GW (G0W0 from r2SCAN) predicts that the Zn_Cd defect (next to 3 O) in Cd3O2S in Cc, #9 (substituted fraction x = 1/18) (remark: doubtful: the k-mesh, or the interpolation on it, may be too coarse) has a theoretical largest Eg near the Fermi energy of 0.378 eV and a theoretical ε(lowest unoccupied) − ε(highest occupied) of 0.378 eV. vdW-DF-cx gives the In_Au^0 defect in InAuBa2O4 in P4/mmm, #123 (supercell of 32 atoms) a theoretical largest Eg near the Fermi energy of 0.331 eV and a theoretical ε(lowest unoccupied) − ε(highest occupied) of 0.313 eV. Experimentally, Si0.5Ge0.5 (alloy, amorphous) has an optical gap of 1.45 eV (film, hydrogenated a-Si,Ge:H, about 50 at.% Ge, glow discharge, Tauc plot). HSE06 predicts that a neutral Ge vacancy (site 2 of 3) in SiGe in C2 (30-atom cell) has a theoretical largest Eg near the Fermi energy of 0.342 eV and a theoretical ε(lowest unoccupied) − ε(highest occupied) of 0.000 eV. In the lab, undoped SiO2 (P42/mnm) shows an optical gap of 8.75 eV (single crystal, 290 K, optical absorption threshold). SOGGA11-X predicts that C substituting for Si in stishovite (SiO2) in P42/mnm (1 in 16) has a theoretical largest Eg near the Fermi energy of 7.414 eV and a theoretical ε(lowest unoccupied) − ε(highest occupied) of 7.414 eV.